In experiments on Zn3In2S6 (P3m1), the optical gap is 2.74 eV (extrapolated as for an indirect gap, at room temperature, by diffuse reflectance, on a powder). According to hybrid DFT (HSE06), zinc indium sulfide (Zn<sub>3</sub>In<sub>2</sub>S<sub>6</sub>) (#156) has a calculated bandgap of 0.80 eV. At the r2SCAN+rVV10 level, TlMgPS<sub>4</sub> (#23) shows a calculated bandgap of 3.01 eV.